Crystal; Symmetry; Case; Functional; Atomic volume [Å³/atom]; expt.
orthorhombic YCuAg; No. 63; -; r²SCAN; 19.6; -
tetragonal Ta₂VMoGa₂; No. 115; -; PET-OMat-S (machine-learned potential); 16.0; -
monoclinic Pb₂CrSbO₆; No. 12; -; GGA-PBEsol; 12.4; -
tetragonal Ti₂FeH₂; No. 139; -; MS-PBEl; 9.4; -
TaCo2In; Fm-3m; -; r²SCAN; 14.3; -
LuZrCu2Ga2; P-6m2; -; r²SCAN; 17.3; -
tetragonal PbGeO₄; No. 119; -; PET-OMat-S (machine-learned potential); 13.8; -
2H-SiC; P63mc; -1.5% biaxial strain in the (11-20) plane; GFN1-xTB (tight binding); 11.1; unstrained SiC (P63mc): volume 10.34 Å³/atom (diffraction)